When CuAl2-type NiTa2 is calculated with HISS, the density of electronic states g(E) within roughly 0.4 eV on either side of the Fermi level is 0.634 states/eV per atom.
When W2InScO8 in P-3m1 is calculated with PBEsol (remark: without LO-TO splitting), the highest optical phonon frequency at Γ is 996 cm-1.
When W2Zr2C3 in Imm2 (lattice fixed to that of Ti2W2C3) is calculated with vdW-DF2, the calculated energy band gap is 0.00 eV.
When WZrSi in Fmmm is calculated with HSE06, the ΔH_f is -0.46 eV/atom.
When Tl2NaKO2 in Cm is calculated with MACE-MPA-0 (machine-learned potential), the G_VRH is 11.27 GPa, the isotropic Young's modulus in the Voigt–Reuss–Hill (VRH) scheme is 28.89 GPa, the polycrystalline Poisson's ratio ν (Hill average) is 0.282, the speed of sound (longitudinal, polycrystalline) is 2.479 km/s, the S-wave velocity of the polycrystalline material is 1.367 km/s and the Debye characteristic temperature from elastic data is 159.3 K.
When AgAu5Si in P4/mmm is calculated with PBEsol+D3(BJ) (remark: doubtful: it includes the strain energy of another functional's geometry), the ΔH_f is -0.03 eV/atom.
We ran HSE06 on PdLa2Mg2 in I4/mmm (lattice fixed to that of Mg2Sc2Pd) (remark: doubtful) and found that its density of electronic states g(E) within roughly 0.2 eV on either side of the Fermi level is 0.715 states/eV per atom.
Experimentally, CoO2 (Cm) has a volume of 10.12 Å³/atom (diffraction). We ran vdW-DF2 on O3-CoO2 and found that its volume is 10.7 Å³/atom.
Experimentally, AlAu2 (phase not stated) has a resistivity of 13.1 μΩ cm. When AlAu2 in Cmc21 is calculated with PBEsol, the bulk resistivity at room temperature is 11.5 μΩ cm.
When BaSr3Mg2As4 in Cm (+0.75% uniaxial strain along [001]) is calculated with PBEsol, the strain energy per atom is 0.225 meV per atom and the uniaxial normal stress (compression negative) is 0.332 GPa.
When 9R-BaSiO3 (under uniaxial strain of -4.5% in the [1-100] direction) is calculated with HSE06, the calculated energy band gap is 5.59 eV.
When Sn3STe2 in Cm is calculated with BEEF-vdW, the ΔH_f is -0.35 eV/atom.